ordered Mg0.25Zn0.75O (space group #139), neutral magnesium-site vacancy, periodic cell with 40 atoms; HSE06 (remark: doubtful: the moment doesn't fit the electron count, so bands are partly filled on this k-mesh); computed widest gap near the Fermi level: 3.096 eV; computed gap between filled and empty levels: 0.000 eV; net spin moment of the cell: 1 μB; largest spin moment on one atom: 0.084 μB [observed: Mg0.25Zn0.75O (alloy, P63mc): band gap = 3.83 eV (film, optical absorption)]
C2CrO6Rb (space group #148), boron substituting for carbon, 1/8 substitution; HSE06; computed widest gap near the Fermi level: 3.042 eV; computed gap between filled and empty levels: 1.248 eV; net spin moment of the cell: 11 μB; largest spin moment on one atom: 2.630 μB
Pb3S4Sr (space group #65); r²SCAN+rVV10; computed widest gap near the Fermi level: 0.967 eV; computed gap between filled and empty levels: 0.967 eV
alpha-cristobalite germanium dioxide (space group #92), cobalt substituting for germanium, 1/8 substitution; HSE06; computed widest gap near the Fermi level: 3.055 eV; computed gap between filled and empty levels: 3.055 eV; net spin moment of the cell: 5 μB; largest spin moment on one atom: 3.271 μB [observed: undoped GeO2 (rutile, P42/mnm): band gap = 4.68 eV]
GeO4Ti (space group #18), neutral oxygen-site vacancy (next to 2 Ge and 1 Ti), periodic cell with 24 atoms; EV93; computed widest gap near the Fermi level: 1.732 eV; computed gap between filled and empty levels: 1.732 eV
CaTeO4 (space group Pbcn), S substituting for O (next to 2 Te), 1 in 32; HSE06; computed widest gap near the Fermi level: 3.863 eV; computed gap between filled and empty levels: 3.863 eV
InAl7PAs7 (space group Cm), neutral Al vacancy (site 1 of 5), 32-atom cell; r2SCAN; computed widest gap near the Fermi level: 1.232 eV; computed gap between filled and empty levels: 0.000 eV
AlGaMgO4 (space group #12), neutral oxygen-site vacancy (next to 3 Ga and 2 Mg), periodic cell with 42 atoms; HISS; computed widest gap near the Fermi level: 4.848 eV; computed gap between filled and empty levels: 4.848 eV
wolframite-type nickel tungstate; HSE06 (remark: not the ground state); computed widest gap near the Fermi level: 3.629 eV; computed gap between filled and empty levels: 3.629 eV; largest spin moment on one atom: 1.757 μB [observed: band gap = 3.0 eV (monoclinic wolframite, powder, 300 K, optical absorption), ordered moment = 2.25 μB (for Ni, by neutron diffraction, on a single crystal)]
CdO6Zn5 (space group #12), neutral oxygen-site vacancy (next to 1 Cd and 5 Zn), periodic cell with 24 atoms; r²SCAN+rVV10+SOC; computed widest gap near the Fermi level: 1.046 eV; computed gap between filled and empty levels: 1.046 eV
Mo3Se4 (space group #148), boron substituting for selenium (3-fold site), 1/16 substitution; TASK (remark: doubtful: the result may have an error that comes from the set-up or the analysis); computed widest gap near the Fermi level: 0.263 eV [observed: undoped Mo3Se4 (Chevrel phase, R-3): band gap = 0 eV (a metal, no gap)]
MnS4Sc2 (space group #12); LC-ωPBE; computed widest gap near the Fermi level: 6.966 eV; computed gap between filled and empty levels: 6.966 eV; largest spin moment on one atom: 4.557 μB [observed: MnS4Sc2 (cubic spinel, Fd-3m): ordered moment = 5.27 μB (single crystal, for Mn, 1.38 K, single-crystal neutron diffraction refinement)]